First-principles data

GGA-PBEsol predicts that InAlYN3 (P3m1, #156) has a formation energy of -0.84 eV/atom.
GGA-PBE gives MoW2Si3Ge3 (C2, #5) a formation energy of -0.05 eV/atom.
rev-vdW-DF2 predicts that ordered W0.5Mo0.5Se0.5Te1.5 (P21/m, #11) has a formation energy of -0.26 eV/atom.
PET-OMAD-S (machine-learned potential) gives a two-dimensional crystal of ordered GeTe0.5Se0.5 a formation energy of -0.08 eV/atom.
optB88-vdW gives NiAs-type PtSn (P63/mmc) (remark: doubtful: it includes the strain energy of another functional's geometry) a formation energy of -0.42 eV/atom. Experiment gives it a formation enthalpy of -117.2 kJ/mol (298 K, direct calorimetry).
vdW-DF-C09 gives Au2In3Sn (R-3m) (remark: doubtful: it includes the strain energy of another functional's geometry) a formation energy of -0.13 eV/atom.
PBE+D3 predicts that GaAlP2 (R3m) (remark: doubtful: it includes the strain energy of another functional's geometry) has a formation energy of -0.61 eV/atom.
GGA-PBEsol gives ordered Ta0.5Nb0.5P (Imm2, #44) a formation energy of -1.07 eV/atom.
r²SCAN gives Li2AgNaH8N4 (C2, #5) (remark: doubtful: it includes the strain energy of another functional's geometry) a formation energy of -0.34 eV/atom.
PW91 gives ordered Al0.25In0.75P0.25As0.75 (Amm2, #38) a formation energy of -0.32 eV/atom.
DFT-LDA gives a two-dimensional crystal of ordered InSe0.5S0.5 (P-3m1, #164) (thickness 1 layer) a formation energy of -0.51 eV/atom.
DFT-LDA gives orthorhombic zinc germanium dinitride (remark: doubtful: it includes the strain energy of another functional's geometry) a formation energy of -0.64 eV/atom.
GGA-PBE gives YScTa2O8 (P2) (remark: doubtful: it includes the strain energy of another functional's geometry) a formation energy of -3.17 eV/atom.
r²SCAN predicts that ordered Na2Mo0.5W0.5O4 (F-43m, #216) (remark: doubtful: it includes the strain energy of another functional's geometry) has a formation energy of -2.31 eV/atom.
r²SCAN predicts that Ga3In3As2Sb4 (Cm, #8) (remark: doubtful: it includes the strain energy of another functional's geometry) has a formation energy of -0.26 eV/atom.
MACE-MPA-0 (machine-learned potential) gives Ti2NbHfO8 (P422, #89) a formation energy of -3.11 eV/atom.
GGA-PBEsol predicts that rocksalt scandium(III) nitride has a formation energy of -2.11 eV/atom. Experimentally, it has a formation enthalpy of -75 kcal/mol (298 K).
DFT-LDA predicts that lutetium orthoaluminate (LuAlO3) (R32, #155) has a formation energy of -3.55 eV/atom.
PET-OMat-S (machine-learned potential) predicts that Al4Ga2PAs2Sb3 (Pm) has a formation energy of -0.27 eV/atom.
PBE+D3 gives a two-dimensional crystal of ordered InTe0.5Se0.5 (R3m, #160) (thickness 1 layer) (remark: doubtful: it includes the strain energy of another functional's geometry) a formation energy of -0.35 eV/atom.
GGA-PBEsol gives L12 Pt3Ti a formation energy of -0.88 eV/atom.
GGA-PBE predicts that ordered Ti3Ta0.5Nb0.5Si4 (Cmmm, #65) has a formation energy of -0.48 eV/atom.
vdW-DF gives In3NAsSb (Cm, #8) a formation energy of 0.03 eV/atom.
GGA-PBEsol gives a two-dimensional crystal of ordered Sn0.5Ge1.5PbSe3 a formation energy of -0.25 eV/atom.